crystal & symmetry & case & method & result & measured \\
\hline
CuSr2O3 (001) & Immm & 19.1 Å film & DFT (PBEsol) & theoretical bandgap 0.00 eV & bulk CuSr2O3 (single-chain cuprate, Immm): band gap = 1.5 eV \\
YSb & - & (001) film, about 9 Å thick, with La for the outermost Y & DFT (PBE) & average nearest-neighbor distance ⟨dNN⟩ 3.103 angstrom; distance between the outermost atomic planes 6.440 angstrom; distance from a substituted site to the nearest host atom in the film 3.103 angstrom & - \\
vacancy-ordered double perovskite Rb2SnBr6 & Fm-3m & (111) surface, 18.4 Å film & DFT (r2SCAN) & electron affinity χ 4.79 eV & - \\
ordered Sn0.5Ge2.5N4 & Pm & - & PET-OMat-S+D3(BJ) (machine-learned potential) & cell volume per atom 13.1 Å3/atom & - \\
FeB (001) & Pnma & 4.0 Å film & DFT (PBEsol) & net magnetic moment μ 0.98 Bohr magnetons per atom & - \\
ordered In0.5Al0.5N (11-20) & P3m1 & 8.3 Å film & DFT (PBEsol) & ionization energy 5.36 eV & - \\
ordered Al0.5Ga0.5As & Cm & - & AM05 & theoretical minimum direct band gap 1.170 eV & - \\
TiSb2 (101) & I4/mcm & 10.8 Å film & DFT (r2SCAN) & work function Φ 4.32 eV & - \\